Computed values

## CsCl-type AlCo, (001) biaxial strain, ε = -1%
GGA-PBEsol results
ρλ figure of merit for basal-plane transport: 18.00 10⁻¹⁶ Ω m²
ρλ figure of merit for c-axis transport: 14.11 10⁻¹⁶ Ω m²
elastic strain energy: 2.483 meV per atom
average in-plane normal stress (+ tensile, − compressive): -3.358 GPa

## rocksalt LaTe in Fm3̄m, (111) biaxial strain, ε = -1.5%
GGA-PBEsol results
ρλ figure of merit for basal-plane transport: 14.19 10⁻¹⁶ Ω m²
ρλ figure of merit for c-axis transport: 13.48 10⁻¹⁶ Ω m²
elastic strain energy: 1.615 meV per atom
average in-plane normal stress (+ tensile, − compressive): -0.543 GPa

## face-centered cubic Pd, -1.2% uniaxial deformation along [001]
GGA-PBE results
ρλ figure of merit for basal-plane transport: 4.294 10⁻¹⁶ Ω m²
ρλ figure of merit for c-axis transport: 4.379 10⁻¹⁶ Ω m²
elastic strain energy: 0.452 meV per atom
axial stress under uniaxial loading (tensile positive): -0.899 GPa

## TaTiNbN3 in I4mm
GGA-PBEsol results
ρλ figure of merit for basal-plane transport: 4.655 10⁻¹⁶ Ω m²
ρλ figure of merit for c-axis transport: 6.433 10⁻¹⁶ Ω m²
ν_VRH: 0.277
longitudinal wave speed c_L in a polycrystal: 7.504 km s⁻¹
transverse elastic wave velocity in the polycrystal: 4.168 km s⁻¹
Debye temperature Θ_D from the average sound velocity: 638.7 K
measured: TaTiNbN3 (alloy, Fm-3m): Debye temperature 673 K (calorimetric, T^3 term of low-temperature heat capacity)

## CuRuMo₂ in P4mm, constrained to the Ti₂RuCu lattice
GGA-PBEsol results
ρλ figure of merit for basal-plane transport: 9.533 10⁻¹⁶ Ω m²
ρλ figure of merit for c-axis transport: 10.22 10⁻¹⁶ Ω m²

## rocksalt TaC in Fm3̄m, (001) biaxial strain, ε = +0.5%
r²SCAN results
ρλ figure of merit for basal-plane transport: 7.029 10⁻¹⁶ Ω m²
ρλ figure of merit for c-axis transport: 7.058 10⁻¹⁶ Ω m²
elastic strain energy: 1.494 meV per atom
average in-plane normal stress (+ tensile, − compressive): 4.271 GPa

## RuTiCN in P3m1
GGA-PBEsol results
ρλ figure of merit for basal-plane transport: 10.13 10⁻¹⁶ Ω m²
ρλ figure of merit for c-axis transport: 103.1 10⁻¹⁶ Ω m²

## W2RuCu in I4/mmm, on the lattice of Ta2RuCu
GGA-PBEsol results
ρλ figure of merit for basal-plane transport: 8.603 10⁻¹⁶ Ω m²
ρλ figure of merit for c-axis transport: 10.54 10⁻¹⁶ Ω m²

## delta-WN in P6̄m2, constrained to the WC lattice
GGA-PBE results
ρλ figure of merit for basal-plane transport: 5.988 10⁻¹⁶ Ω m²
ρλ figure of merit for c-axis transport: 4.887 10⁻¹⁶ Ω m²

## TiTaC₂ in R3m
GGA-PBEsol results
ρλ figure of merit for basal-plane transport: 13.94 10⁻¹⁶ Ω m²
ρλ figure of merit for c-axis transport: 12.97 10⁻¹⁶ Ω m²

## NbHfN in P4/nmm
GGA-PBEsol results
ρλ figure of merit for basal-plane transport: 10.75 10⁻¹⁶ Ω m²
ρλ figure of merit for c-axis transport: 17.34 10⁻¹⁶ Ω m²
ν_VRH: 0.285
longitudinal wave speed c_L in a polycrystal: 5.711 km s⁻¹
transverse elastic wave velocity in the polycrystal: 3.132 km s⁻¹
Debye temperature Θ_D from the average sound velocity: 433.5 K

## TaWCSi in P3m1, constrained to the WMoCSi lattice
GGA-PBEsol results
ρλ figure of merit for basal-plane transport: 12.25 10⁻¹⁶ Ω m²
ρλ figure of merit for c-axis transport: 10.23 10⁻¹⁶ Ω m²

## δ′-NbN in P63/mmc, +2% biaxial strain in the (0001) plane
GGA-PBEsol results
ρλ figure of merit for basal-plane transport: 21.51 10⁻¹⁶ Ω m²
ρλ figure of merit for c-axis transport: 14.39 10⁻¹⁶ Ω m²
elastic strain energy: 18.49 meV per atom
average in-plane normal stress (+ tensile, − compressive): 13.68 GPa

## ZrHfN₂ in P6̄m2
GGA-PBEsol results
ρλ figure of merit for basal-plane transport: 27.48 10⁻¹⁶ Ω m²
ρλ figure of merit for c-axis transport: 6.507 10⁻¹⁶ Ω m²
ν_VRH: 0.250
longitudinal wave speed c_L in a polycrystal: 6.770 km s⁻¹
transverse elastic wave velocity in the polycrystal: 3.907 km s⁻¹
Debye temperature Θ_D from the average sound velocity: 570.5 K

## Ta2Si in P-3m1
GGA-PBEsol results
ρλ figure of merit for basal-plane transport: 13.20 10⁻¹⁶ Ω m²
ρλ figure of merit for c-axis transport: 18.95 10⁻¹⁶ Ω m²

## tetragonal Pt₂Si, pressurized to 6 GPa
GGA-PBEsol results
ρλ figure of merit for basal-plane transport: 17.23 10⁻¹⁶ Ω m²
ρλ figure of merit for c-axis transport: 6.105 10⁻¹⁶ Ω m²